Simulation summary

formula  symmetry  functional  mean atomic volume [Å³ per atom]  lab value
BiO6ScSr2  P21/c, monoclinic  HSE06  14  -
Ti6S7  Pmm2  r2SCAN+rVV10  16  -
Cu3KS2  P-3m1, trigonal  r2SCAN  23  Cu3KS2 (C2/m): volume = 18.23 Å³/atom (diffraction)
Ge2Pa  Fddd, orthorhombic  r2SCAN  21  -
Pt5ScTe2  I4/mmm, tetragonal  r2SCAN  21  -
Hf4N5Sc  I4/m, tetragonal  r2SCAN  12  -
BaLa3SbTe3  P63mc, hexagonal  r2SCAN+rVV10  36  -
La6O13Zn4  P1, triclinic  r2SCAN+U  14  -
Ba10O25V6  P-6, hexagonal  r2SCAN+rVV10  18  -
K6CdAs2Se  R-3m  r2SCAN+rVV10  37  -
Ca9Pt6H  R-3  r2SCAN  23  -
MnCoP  Pnma  r2SCAN  11  volume = 11.64 Å³/atom (diffraction)
InHf2SbS6  P-31m  r2SCAN  28  -
AsO5Sb  P41212, tetragonal  r2SCAN  15  AsO5Sb (P212121): volume = 14.04 Å³/atom (diffraction)
Cs2O12PbW3  P213, cubic  r2SCAN  16  -
LiRhP2O7  P21  r2SCAN+D4  12  -
AgCdInSe3  Cm, monoclinic  r2SCAN+rVV10  28  -
AgAu3Cu4  I4/mmm, tetragonal  r2SCAN  14  -
B2Si2Ti3  P-6m2, hexagonal  r2SCAN  12  -
B2Mg3O6  Pnnm, orthorhombic  r2SCAN  9  volume = 9.29 Å³/atom (diffraction)
Ag3As3In2O12  R-3c, rhombohedral  HSE06  15  -
MgTe  P-3m1, trigonal  r2SCAN+rVV10  33  MgTe (P63mc): volume = 32.42 Å³/atom (diffraction)
LiMgMo2N4  P-3m1  r2SCAN  10  -
ordered In0.5Ga0.5AlTe3  P21, monoclinic  HSE06  38  -